With TASK, we obtain for ZnK2Cs2Sb2 (R-3m) a calculated width of the largest electronic gap close to E_F of 2.969 eV and a calculated HOMO-LUMO gap of 2.969 eV.
Calculations on a neutral Sc interstitial in Sc2Br2Cl (C2/m) (30-atom cell) with HSE06+D3(BJ) (remark: doubtful: a hybrid seldom loses a moment, so this one has probably kept a false state from its start) yield a calculated width of the largest electronic gap close to E_F of 0.612 eV, a calculated HOMO-LUMO gap of 0.000 eV, a total magnetization of the cell of 0.000 μB and a largest local magnetic moment (spin contribution) of 0.000 μB.
With N12, we obtain for a Ta_Nb center in Nb2Ba4O9 (P63/m) (1 in 4) a calculated width of the largest electronic gap close to E_F of 3.836 eV and a calculated HOMO-LUMO gap of 3.836 eV.
With evGW0@r2SCAN, we obtain for Cd substituting for Ti in LiNbO3-type MgTiO3 (R3c) (1 in 8) a calculated width of the largest electronic gap close to E_F of 3.790 eV and a calculated HOMO-LUMO gap of 1.848 eV. In experiments on undoped MgTiO3 (geikielite, R-3), the band gap is 3.7 eV.
With HSE, we obtain for a neutral V_As center (site 2 of 5) in Ga3In3PAs5 (Pm) (24-atom cell) a calculated width of the largest electronic gap close to E_F of 0.381 eV and a calculated HOMO-LUMO gap of 0.000 eV.
Calculations on magnesium hexafluorotitanate (MgTiF6) (Fm-3m) with HSE yield a calculated width of the largest electronic gap close to E_F of 6.839 eV and a calculated HOMO-LUMO gap of 6.839 eV.
Calculations on Ti-site vanadium in TiCs2P2 (Ibam) (1 in 6) with HSEsol yield a calculated width of the largest electronic gap close to E_F of 0.721 eV, a calculated HOMO-LUMO gap of 0.721 eV, a total magnetization of the cell of 1 μB and a largest local magnetic moment (spin contribution) of 0.926 μB.
Calculations on a neutral Cl_i center in MgH6Cu3O6Cl2 (P-3m1) (36-atom cell) with HSE (remark: doubtful) yield a calculated width of the largest electronic gap close to E_F of 3.180 eV.
With HSE, we obtain for Ba3Si2As4 (C2/c) a calculated width of the largest electronic gap close to E_F of 1.355 eV and a calculated HOMO-LUMO gap of 1.355 eV.
With GGA-PBEsol, we obtain for a Zn_Li center in lithium triniobate (LiNb3O8) (P21/m) (1 in 4) (remark: doubtful: it relaxed to a cell whose proportions differ from the given one's by over 8%) a calculated width of the largest electronic gap close to E_F of 2.602 eV and a calculated HOMO-LUMO gap of 0.000 eV. Measurements on undoped LiNb3O8 (P21/c) find a band gap of 3.89 eV (powder, optical absorption edge).
With HSE, we obtain for Co substituting for Zn in ilmenite-type ZnSiO3 (R-3) (1 in 8) a calculated width of the largest electronic gap close to E_F of 5.006 eV, a calculated HOMO-LUMO gap of 5.006 eV, a total magnetization of the cell of 3 μB and a largest local magnetic moment (spin contribution) of 2.663 μB.
Calculations on MgAg2InF7 (Imma) with WC yield a calculated width of the largest electronic gap close to E_F of 1.288 eV and a calculated HOMO-LUMO gap of 1.288 eV.
With HSE, we obtain for a Ge_As center (site 1 of 2) in Ga5InP3As3 (Pmm2) (1 in 6) a calculated width of the largest electronic gap close to E_F of 1.025 eV and a calculated HOMO-LUMO gap of 0.000 eV.
With DD-r2SCANH, we obtain for a neutral P_Ga center (site 1 of 2) in AlGa2InP4 (Amm2) (32-atom cell) a calculated width of the largest electronic gap close to E_F of 0.490 eV, a calculated HOMO-LUMO gap of 0.000 eV, a total magnetization of the cell of 0.000 μB and a largest local magnetic moment (spin contribution) of 0.000 μB.
With HSE, we obtain for Ag substituting for Zr (8-fold site) in Zr3GeO8 (I-42m) (1 in 6) a calculated width of the largest electronic gap close to E_F of 4.028 eV, a calculated HOMO-LUMO gap of 0.479 eV, a total magnetization of the cell of 1 μB and a largest local magnetic moment (spin contribution) of 0.267 μB.
With r²SCAN, we obtain for a neutral Sr_i center in Cu2SrGeS4 (P3221) (24-atom cell) a calculated width of the largest electronic gap close to E_F of 1.198 eV and a calculated HOMO-LUMO gap of 1.198 eV. As measured, undoped Cu2SrGeS4 (trigonal) has a band gap of 2.8 eV.